Computed values

Crystal, Space group, Case, experimental value, Functional, Remark, Result
PbCdS2, P-6m2, -, -, LDA, doubtful: it includes the strain energy of another functional's geometry, heat of formation -0.33 eV/atom
SnSiGe2, I-42d, -, -, r2SCAN, -, minimum optical phonon frequency ω_min at the Γ point (imaginary modes negative) 71.91 1/cm
NiFe, "Pm-3m, No. 221", -, "Fe0.5Ni0.5 (alloy, Fm-3m): ordered moment = 2.54 μB (single crystal, for Fe, 300 K, disordered, neutron scattering)", PBEsol, -, electronic DOS in a window of about ±0.2 eV centered on the Fermi energy 1.539 states/eV per atom; avg. Fermi velocity vF 2.617 10⁵ m/s; spin polarization near EF -79.04 %; maximum site-projected spin moment 2.639 μB
ordered In0.6Ga0.4P, "R3m, No. 160", -, -, PET-OMat-S (machine-learned potential), -, bulk modulus 64 GPa
BaSi6N8, "Imm2, No. 44", -, "a = 7.932, b = 9.344, c = 4.836 Å (powder X-ray diffraction, on the paper's own axes)", PBEsol, -, mass density 3.850 g/cc; mean nearest-neighbour distance 1.790 Å; a 7.943 Å; lattice parameter b 9.373 Å; cell parameter along the c axis 4.841 Å; average distance from the Ba site to its 2 nearest neighbors 2.786 Å
tetragonal ZrOS, "P4/nmm, No. 129", +1.5% biaxial strain parallel to (001), -, PBE, -, "orientationally averaged effective hole mass (harmonic average) 0.469 m_0; strain energy per atom 5.732 meV atom⁻¹; average in-plane normal stress (+ tensile, − compressive) 4.436 GPa"
Ni2GeAs, "Pmmn, No. 59", -, -, PBE, -, magnetic moment 0.00 μB/atom
CoPtNi2, "R-3m, No. 166", -, -, PET-OMat-S (machine-learned potential), without LO-TO splitting, highest phonon wavenumber at q = 0 (without LO–TO splitting) 283 1/cm
RbCsPtI6, "F-43m, No. 216", -, -, PBEsol, -, calculated E_gap 0.30 eV
ZB GaAs, -, -, electron mass = 0.067 m_e (bulk), GLLB-SC, -, effective mass of electrons 0.03 m_0
TaW4, C2/m, -, -, PBEsol, -, heat of formation -0.07 eV/atom
HfSiN2O, "Cm, No. 8", -, -, SevenNet-0 (machine-learned potential), -, atomic volume 14.3 Å^3/atom
Rb2TlSbCl6, "Fm-3m, No. 225", -, -, PBE, -, atomic volume 37.2 Å^3/atom
LiMgAuSn, "F-43m, No. 216", -, -, r2SCAN, -, electronic DOS in a window of about ±0.2 eV centered on the Fermi energy 0.144 states/eV per atom
rock-salt MgS, Fm-3m, -, -, GW (G0W0 from PBE), -, calculated E_gap 4.20 eV
TaHfCN, "R3m, No. 160", -, -, PBEsol, -, electronic DOS in a window of about ±0.2 eV centered on the Fermi energy 0.289 states/eV per atom; avg. Fermi velocity vF 7.824 10⁵ m/s